| crystal | space group | case | lab value | method | remark | heat of formation [eV per atom] |
|---|---|---|---|---|---|---|
| tetragonal Ag3Pt2 | I4/mmm | - | - | r²SCAN+SOC | doubtful: it includes the strain energy of another functional's geometry | 0.01 |
| monoclinic CoAgCs2I4Cl2 | C2/m | - | - | LDA | doubtful: it includes the strain energy of another functional's geometry | -1.07 |
| monoclinic Ta2NiS6 | C2/m | - | - | r²SCAN+D3(BJ) | - | -1.06 |
| rhombohedral Sc3CF3 | R-3 | - | - | rVV10 | - | -2.58 |
| monoclinic AuAgPt3 | Cm | - | - | PBEsol | - | 0.00 |
| monoclinic Ni5Co2Fe5 | C2/m | - | - | r2SCAN | - | -0.07 |
| monoclinic Ni2Ir8V | C2/m | - | - | r2SCAN | - | -0.16 |
| tetragonal SnC5Si2 | I-4 | - | - | LDA | - | 0.51 |
| tetragonal Al7Ni2Ru5 | P4/mmm | - | - | LDA | doubtful: it includes the strain energy of another functional's geometry | -0.67 |
| rhombohedral WBa3O6 | R-3 | - | - | PBEsol | - | -2.76 |
| tetragonal Nb2Si | I4/mcm | - | - | r²SCAN+SOC | - | -0.64 |
| Pd3AuIn | Cmcm | - | - | GAM | doubtful: it includes the strain energy of another functional's geometry | -0.26 |
| tetragonal Ga3VHf4 | I4/mcm | - | - | SevenNet-0 (machine-learned potential) | - | -0.41 |
| SnAu | Pm-3m | - | SnAu (P63/mmc): formation enthalpy -30.5 kJ/mol (at 273 K, by metal solution calorimetry) | LDA | doubtful: it includes the strain energy of another functional's geometry | -0.03 |
| trigonal Sn2Ir2Mg | P-3m1 | - | - | PET-OMat-S (machine-learned potential) | - | -0.31 |
| tetragonal V3Si2 | P4/mbm | - | - | LDA | doubtful: it includes the strain energy of another functional's geometry | -0.54 |
| IrB | Pnma | - | - | HSE06 | doubtful: it includes the strain energy of another functional's geometry | -0.33 |
| tetragonal Bi2Mg2Ba | I4/mmm | - | - | AM05 | doubtful: it includes the strain energy of another functional's geometry | -0.63 |
| trigonal Ga2LaSi2 | P-3m1 | - | - | r2SCAN | - | -0.40 |
| rhombohedral GaInAlScO6 | R3 | - | - | PBEsol | - | -2.56 |
| In2BPAs2 | Imm2 | - | - | SevenNet-0 (machine-learned potential) | doubtful: it relaxed to a cell whose proportions differ from the given one's by over 8% | 0.06 |
| tetragonal InBa4O | I41/a | - | - | SevenNet-0 (machine-learned potential) | - | -1.02 |
| hexagonal AlCo3Zr2 | P63/mmc | - | - | PBEsol | - | -0.48 |
| orthorhombic Sr5Ba3S8 | Amm2 | - | - | HSE06 | - | -2.19 |
| Ba2MgAu | P4/mmm | - | - | r2SCAN | - | -0.39 |
| monoclinic Al3GaN2P2 | Cm | - | - | LDA | doubtful: it includes the strain energy of another functional's geometry | -0.80 |
| IrPt2S6 | C2/m | sheet, 1 layer | - | LDA | doubtful: it includes the strain energy of another functional's geometry | -0.40 |
| trigonal TeP2O6ClF | P3 | - | - | rev-vdW-DF2 | - | -1.84 |
| RbBi2Br7 | P-1 | - | - | PET-MAD-S 1.6 (machine-learned potential) | - | -1.22 |
| Ca2PbSnO6 | P21/c | - | - | r2SCAN | - | -2.22 |
| orthorhombic AuAgLa3 | Cmcm | - | - | r²SCAN+D3(BJ)-ATM | - | -0.43 |
| YTaN2 | R-3m | - | - | PET-OMat-S (machine-learned potential) | - | -1.44 |